Calculated properties

## TlSr2MnO5 in P4/mmm
r²SCAN+U results
magnetic moment: 0.00 μB/atom

## W₅CrP₂ in No. 115
r²SCAN results
rigidity modulus: 101 GPa
elastic modulus: 268 GPa

## V₃SbH₄ in No. 123
r²SCAN results
average volume per atom: 9.9 Å3/atom

## YbSn in P4/mmm
r²SCAN results
average volume per atom: 26.4 Å3/atom
experiment: volume = 27.06 Å³/atom (diffraction)

## Mn₃Co₄Sn in No. 229
r²SCAN results
D_calc: 8.71 g cm⁻³
atomisation energy per atom: 4.06 eV per atom
total DOS at the Fermi energy: 0.50 per eV per atom

## Mn₄Ni₃CuAs₄ in No. 215
r²SCAN results
D_calc: 6.96 g cm⁻³
atomisation energy per atom: 3.88 eV per atom
total DOS at the Fermi energy: 0.20 per eV per atom

## CH₂O₂ in No. 33
GGA-PBE results
magnetic moment: 0.00 μB/atom

## EuNi2As2 in P4/nmm
GGA-PBE results
magnetic moment: 0.00 μB/atom

## SrHfO3 in Im-3, start: r²SCAN
GW (G₀W₀@r²SCAN) results
theoretical band gap: 6.12 eV
experiment: SrHfO3 (cubic perovskite, Pm-3m): band gap = 6.1 eV

## SrCdO₂ in No. 65
HSE results
theoretical direct gap Eg^dir: 2.68 eV
D_calc: 6.43 g cm⁻³
E_hull (compound itself excluded from the hull): 25 meV atom⁻¹

## Cs₂GeBr₂Cl₂ in No. 139
r²SCAN results
D_calc: 3.62 g cm⁻³
E_hull (compound itself excluded from the hull): 35 meV atom⁻¹
atomisation energy per atom: 3.07 eV per atom

## Ni₃Ru₂Re₂O₁₂ in No. 12
GGA-PBE results
average volume per atom: 10.5 Å3/atom